With TASK, we obtain for MoPd2Ag (space group P4/mmm) (at 16 GPa) a net magnetization of 0.80 μ_B/atom.
Calculations on Rb2MnBr4 (space group Fmmm) ([001] axis strained uniaxially by +2%) with HSE06 yield a net magnetization of 0.00 μ_B/atom.
With PBEsol, we obtain for NbCo6Ti5 (space group Cmmm) a net magnetization of 0.42 μ_B/atom.
Calculations on PdCoAuIn (space group Pmmm) with vdW-DF-cx yield a net magnetization of 0.27 μ_B/atom.
With r2SCAN, we obtain for BaCo2Cl6 (space group P-31m) a net magnetization of 0.67 μ_B/atom.
With r2SCAN, we obtain for Ba3IrO6 (space group Fm-3m) a net magnetization of 0.30 μ_B/atom.
Calculations on MnGeSe4 (space group C2/m) (antiferromagnetic order between adjacent (010) planes) with rVV10 yield a net magnetization of 0.00 μ_B/atom.
With MS0, we obtain for CoPt3 (space group P4/nmm) a net magnetization of 0.62 μ_B/atom. Measurements on Co0.25Pt0.75 (Pm-3m) find a saturation moment per atom of 0.61 μB.
With PBEsol, we obtain for TiCu2Al (space group P4/mmm) (P4/mmm configuration, 33% heteroatomic pairs) a net magnetization of 0.17 μ_B/atom.
With r2SCAN, we obtain for Co4Ni3Cu (space group P2/m) (+2% uniaxial strain along [010]) a net magnetization of 1.18 μ_B/atom.
With r2SCAN, we obtain for Fe4Co3NiB4 (space group Amm2) a net magnetization of 1.14 μ_B/atom.
With PBEsol, we obtain for CoPt2Cu2 (space group P-3m1) (+1.2% uniaxial strain along [0001]) a net magnetization of 0.43 μ_B/atom.